Computed values

## V2Ni7 (C2/m)
r2SCAN results
volume per atom: 11 Å3/atom

## NaGeN (Pnma)
optB86b-vdW results
volume per atom: 15 Å3/atom

## Ti3Pt (Pm-3n)
r2SCAN results
volume per atom: 16 Å3/atom
experiment: volume 15.91 Å³/atom (diffraction)

## BaNbF6 (R-3)
r2SCAN results
volume per atom: 15 Å3/atom

## Ni7FeO8 (I4/mmm)
r2SCAN+U results
volume per atom: 9 Å3/atom

## Ge3MoTe3O2F16 (C2)
r2SCAN+rVV10 results
volume per atom: 15 Å3/atom

## Ca6La5InGa18O6S36 (P1)
HSE06 results
volume per atom: 22 Å3/atom

## Sc3TiAs4 (P63/mmc)
r2SCAN results
volume per atom: 20 Å3/atom